{"formula": "MgZnO₂ (010)", "sg": "Cm, #8", "case": "8.3 Å slab", "lab value": "MgZnO2 (alloy, P63mc): band gap = 4.5 eV (film)", "xc": "DFT-LDA", "theoretical smallest direct gap [eV]": 1.915}
{"formula": "Nb₂Cr₂CN (110)", "sg": "P4mm, #99", "case": "4.3 Å slab", "xc": "DFT (PBE)", "remark": "doubtful", "work function [eV]": 3.9}
{"formula": "Ga₃BP₃Sb", "sg": "P3m1, #156", "case": "Vac_{B}×, 32 atoms per supercell", "xc": "DFT (PBEsol)", "density of states within about 0.4 eV of the Fermi level [states/eV per atom]": 0.167}
{"formula": "Mn₂SiGe", "sg": "P2₁, #4", "xc": "DFT (PBE)", "volume [Å³/atom]": 12}
{"formula": "cubic gallium(III) phosphide (110)", "case": "11.5 Å slab", "lab value": "ionisation energy = 5.95 eV ((110) face)", "xc": "r2SCAN meta-GGA", "ionization potential [eV]": 5.6}
{"formula": "nickeline (NiAs)", "sg": "P63/mmc", "case": "(11-20) surface, 7.2 Å film", "xc": "DFT-LDA", "density of states within about 0.4 eV of the Fermi level [states/eV per atom]": 0.598}
{"formula": "Sn₃PbO₄", "case": "Vac_{Sn}× (site 1 of 2) in a sheet, 32 atoms per supercell", "xc": "DFT (PBEsol)", "remark": "doubtful", "electron affinity [eV]": 5.0}
{"formula": "IrPt2Pd2Ni3Si4", "sg": "Pm", "xc": "r2SCAN meta-GGA", "remark": "doubtful: it includes the strain energy of another functional's geometry", "energy of mixing from Pt3Pd2Ni3Si4 and Ir3Pd2Ni3Si4 in the Pm structure [meV/atom]": -11.05}
{"formula": "Al₂CS", "sg": "R3m, #160", "xc": "PW91", "remark": "doubtful: it includes the strain energy of another functional's geometry", "formation energy [eV/atom]": -0.5}
{"formula": "In2AlGaAs3Sb", "sg": "Pm", "case": "Hg substituting for Al, 1 in 4", "xc": "DFT (PBEsol)", "substitution energy [eV]": 1.0}
{"formula": "BiSbSeTe₂", "sg": "R3m, #160", "case": "Sb_{Se}×, 35 atoms per supercell", "xc": "PBE+D3(BJ)", "mean outward shift of the defect site's first shell of neighbours [Å]": -0.011, "largest shift of a host atom [Å]": 0.078}
{"formula": "Pb5S3Se2", "sg": "R-3m", "case": "(11-20) surface, 4.2 Å film", "xc": "DFT-LDA", "ionization potential [eV]": 5.0}